ordered Mg₀.₅Zn₀.₅Se₀.₅S₀.₅ [R3m], for T = 600 K by r2SCAN => lattice thermal conductivity 7.4 W/(m K), isotopically pure lattice thermal conductivity 7.5 W/(m K), lattice thermal conductivity in 100 nm grains 4.9 W/(m K), lattice thermal diffusivity 4.2 mm²/s, isochoric heat capacity 1.78 MJ/(m³ K), heat capacity weighted anharmonic linewidth percent of frequency 2.5
Ca2MnFeO5 [Pnma], at 300 K by r²SCAN+U => lattice thermal conductivity (a) 4.2 W/(m K), lattice thermal conductivity (b) 4.0 W/(m K), lattice thermal conductivity (c) 4.6 W/(m K)
rutile F₂Fe [P4₂/mnm], for T = 300 K by r²SCAN+U => lattice thermal conductivity (a) 8.0 W/(m K), lattice thermal conductivity (b) 8.0 W/(m K), lattice thermal conductivity (c) 11 W/(m K)
NiO₄S [P2₁/m], for T = 600 K by r²SCAN+U+rVV10 => lattice thermal conductivity 3.0 W/(m K), isotopically pure lattice thermal conductivity 3.0 W/(m K), lattice thermal conductivity in 100 nm grains 2.6 W/(m K), lattice thermal diffusivity 0.97 mm²/s, isochoric heat capacity 3.11 MJ/(m³ K), heat capacity weighted anharmonic linewidth percent of frequency 4.2
Ba₂MnO₆Ta [I4/mmm], for T = 300 K by r²SCAN+U => lattice thermal conductivity (a) 7.6 W/(m K), lattice thermal conductivity (b) 7.6 W/(m K), lattice thermal conductivity (c) 5.3 W/(m K)
AgBa₂NaO₄ [P4/mmm], for T = 600 K by r2SCAN => lattice thermal conductivity (a) 2.1 W/(m K), lattice thermal conductivity (b) 2.1 W/(m K), lattice thermal conductivity (c) 2.5 W/(m K)
ordered CdSe₀.₂₅S₀.₇₅ [Pmn2₁], for T = 300 K by r²SCAN+rVV10 => lattice thermal conductivity 6.1 W/(m K), isotopically pure lattice thermal conductivity 6.2 W/(m K), lattice thermal conductivity in 100 nm grains 2.8 W/(m K), lattice thermal diffusivity 4.1 mm²/s, isochoric heat capacity 1.50 MJ/(m³ K), heat capacity weighted anharmonic linewidth percent of frequency 1.6
Ga₂N₄Sr₃ [C2/c], for T = 300 K by r2SCAN => lattice thermal conductivity 4.1 W/(m K), isotopically pure lattice thermal conductivity 4.1 W/(m K), lattice thermal conductivity in 100 nm grains 2.7 W/(m K), lattice thermal diffusivity 1.9 mm²/s, isochoric heat capacity 2.21 MJ/(m³ K), heat capacity weighted anharmonic linewidth percent of frequency 2.0
BaGa₂GeS₆ [P1], for T = 300 K by r2SCAN => lattice thermal conductivity 0.94 W/(m K), isotopically pure lattice thermal conductivity 0.96 W/(m K), lattice thermal conductivity in 100 nm grains 0.77 W/(m K), lattice thermal diffusivity 0.60 mm²/s, isochoric heat capacity 1.57 MJ/(m³ K), heat capacity weighted anharmonic linewidth percent of frequency 2.5; vs experiment: BaGa2GeS6 (R3): thermal conductivity = 1.1 W/(m K) (along c, 298 K)
AsFeP [P2₁/c], for T = 600 K by r2SCAN => lattice thermal conductivity 15 W/(m K), isotopically pure lattice thermal conductivity 15 W/(m K), lattice thermal conductivity in 100 nm grains 10 W/(m K), lattice thermal diffusivity 5.1 mm²/s, isochoric heat capacity 2.89 MJ/(m³ K), heat capacity weighted anharmonic linewidth percent of frequency 0.60
Al₂CaS₄ [Fddd], for T = 600 K by r2SCAN => lattice thermal conductivity (a) 2.0 W/(m K), lattice thermal conductivity (b) 1.4 W/(m K), lattice thermal conductivity (c) 0.89 W/(m K)
MnNiO₆Te [P4₂nm], for T = 600 K by r²SCAN+U => lattice thermal conductivity 12 W/(m K), isotopically pure lattice thermal conductivity 12 W/(m K), lattice thermal conductivity in 100 nm grains 7.9 W/(m K), lattice thermal diffusivity 3.2 mm²/s, isochoric heat capacity 3.67 MJ/(m³ K), heat capacity weighted anharmonic linewidth percent of frequency 1.7
EuFMoO₄ [P2₁/c], for T = 600 K by r2SCAN => lattice thermal conductivity 1.3 W/(m K), isotopically pure lattice thermal conductivity 1.3 W/(m K), lattice thermal conductivity in 100 nm grains 1.2 W/(m K), lattice thermal diffusivity 0.51 mm²/s, isochoric heat capacity 2.62 MJ/(m³ K), heat capacity weighted anharmonic linewidth percent of frequency 7.5
KPZn [P6₃/mmc], for T = 600 K by r2SCAN => lattice thermal conductivity (a) 3.5 W/(m K), lattice thermal conductivity (b) 3.5 W/(m K), lattice thermal conductivity (c) 1.2 W/(m K)
Nd3MnAlS7 [P63], at 600 K by r2SCAN => lattice thermal conductivity (a) 0.93 W/(m K), lattice thermal conductivity (b) 0.93 W/(m K), lattice thermal conductivity (c) 1.3 W/(m K)
Ba2SiS4 [P21/m], at 300 K by r²SCAN+rVV10 => lattice thermal conductivity 1.3 W/(m K), isotopically pure lattice thermal conductivity 1.3 W/(m K), lattice thermal conductivity in 100 nm grains 0.99 W/(m K), lattice thermal diffusivity 0.94 mm²/s, isochoric heat capacity 1.39 MJ/(m³ K), heat capacity weighted anharmonic linewidth percent of frequency 2.6
CaMg2Al2N4 [Cm], at 300 K by r2SCAN => lattice thermal conductivity 13 W/(m K), isotopically pure lattice thermal conductivity 13 W/(m K), lattice thermal conductivity in 100 nm grains 8.6 W/(m K), lattice thermal diffusivity 5.4 mm²/s, isochoric heat capacity 2.43 MJ/(m³ K), heat capacity weighted anharmonic linewidth percent of frequency 0.99
Er₂O₅Si [P2₁/c], for T = 600 K by r2SCAN => lattice thermal conductivity 1.7 W/(m K), isotopically pure lattice thermal conductivity 1.7 W/(m K), lattice thermal conductivity in 100 nm grains 1.6 W/(m K), lattice thermal diffusivity 0.56 mm²/s, isochoric heat capacity 3.08 MJ/(m³ K), heat capacity weighted anharmonic linewidth percent of frequency 4.9
MnNb₂S₆ [C2/m], for T = 600 K by r²SCAN+rVV10 => lattice thermal conductivity (a) 1.5 W/(m K), lattice thermal conductivity (b) 14 W/(m K), lattice thermal conductivity (c) 6.2 W/(m K)
O₃SnZr [R-3], for T = 600 K by r²SCAN+rVV10 => lattice thermal conductivity 5.1 W/(m K), isotopically pure lattice thermal conductivity 5.1 W/(m K), lattice thermal conductivity in 100 nm grains 3.1 W/(m K), lattice thermal diffusivity 2.2 mm²/s, isochoric heat capacity 2.27 MJ/(m³ K), heat capacity weighted anharmonic linewidth percent of frequency 4.9
Cs₂O₂Pb [P-1], for T = 300 K by r²SCAN+rVV10 => lattice thermal conductivity 0.67 W/(m K), isotopically pure lattice thermal conductivity 0.67 W/(m K), lattice thermal conductivity in 100 nm grains 0.57 W/(m K), lattice thermal diffusivity 0.48 mm²/s, isochoric heat capacity 1.38 MJ/(m³ K), heat capacity weighted anharmonic linewidth percent of frequency 5.0
As₃Ba₃OTa [Pnma], for T = 300 K by r²SCAN+rVV10 => lattice thermal conductivity 2.0 W/(m K), isotopically pure lattice thermal conductivity 2.0 W/(m K), lattice thermal conductivity in 100 nm grains 1.4 W/(m K), lattice thermal diffusivity 1.6 mm²/s, isochoric heat capacity 1.22 MJ/(m³ K), heat capacity weighted anharmonic linewidth percent of frequency 1.3
F₆GeLi₂ [P4₂/mnm], for T = 300 K by r2SCAN => lattice thermal conductivity (a) 4.0 W/(m K), lattice thermal conductivity (b) 4.0 W/(m K), lattice thermal conductivity (c) 2.9 W/(m K)
N₈Si₅Sr₂ [Pmn2₁], for T = 600 K by r2SCAN => lattice thermal conductivity 2.7 W/(m K), isotopically pure lattice thermal conductivity 2.8 W/(m K), lattice thermal conductivity in 100 nm grains 2.5 W/(m K), lattice thermal diffusivity 0.94 mm²/s, isochoric heat capacity 2.91 MJ/(m³ K), heat capacity weighted anharmonic linewidth percent of frequency 4.7
CoMn(PO4)2 [P21/m], at 300 K by r²SCAN+U => lattice thermal conductivity 5.9 W/(m K), isotopically pure lattice thermal conductivity 5.9 W/(m K), lattice thermal conductivity in 100 nm grains 4.0 W/(m K), lattice thermal diffusivity 2.4 mm²/s, isochoric heat capacity 2.43 MJ/(m³ K), heat capacity weighted anharmonic linewidth percent of frequency 1.8
BaHo2PdO5 [P4/mbm], at 300 K by r2SCAN => lattice thermal conductivity (a) 2.8 W/(m K), lattice thermal conductivity (b) 2.8 W/(m K), lattice thermal conductivity (c) 3.8 W/(m K)
InS [C2/m], at 300 K by r²SCAN+rVV10 => lattice thermal conductivity (a) 8.4 W/(m K), lattice thermal conductivity (b) 6.6 W/(m K), lattice thermal conductivity (c) 2.6 W/(m K)
Cd2SeS [P3m1], at 300 K by r²SCAN+rVV10 => lattice thermal conductivity (a) 6.5 W/(m K), lattice thermal conductivity (b) 6.5 W/(m K), lattice thermal conductivity (c) 6.1 W/(m K)
Ga₂Ru [Fddd], for T = 300 K by r2SCAN => lattice thermal conductivity 7.6 W/(m K), isotopically pure lattice thermal conductivity 7.8 W/(m K), lattice thermal conductivity in 100 nm grains 5.3 W/(m K), lattice thermal diffusivity 2.7 mm²/s, isochoric heat capacity 2.77 MJ/(m³ K), heat capacity weighted anharmonic linewidth percent of frequency 1.1; vs experiment: thermal conductivity = 7 W/(m K) (polycrystal, 95% dense, 295 K, laser flash)
TiGeTe6 [C2/m], at 300 K by r²SCAN+rVV10 => lattice thermal conductivity 1.7 W/(m K), isotopically pure lattice thermal conductivity 1.7 W/(m K), lattice thermal conductivity in 100 nm grains 1.2 W/(m K), lattice thermal diffusivity 1.2 mm²/s, isochoric heat capacity 1.34 MJ/(m³ K), heat capacity weighted anharmonic linewidth percent of frequency 2.0
NiO₆Ta₂ [P321], for T = 300 K by r²SCAN+U => lattice thermal conductivity (a) 6.6 W/(m K), lattice thermal conductivity (b) 6.6 W/(m K), lattice thermal conductivity (c) 9.6 W/(m K)
AlPt₂SbZr₂ [I-42d], for T = 600 K by r2SCAN => lattice thermal conductivity 6.0 W/(m K), isotopically pure lattice thermal conductivity 6.0 W/(m K), lattice thermal conductivity in 100 nm grains 3.7 W/(m K), lattice thermal diffusivity 3.0 mm²/s, isochoric heat capacity 1.96 MJ/(m³ K), heat capacity weighted anharmonic linewidth percent of frequency 1.2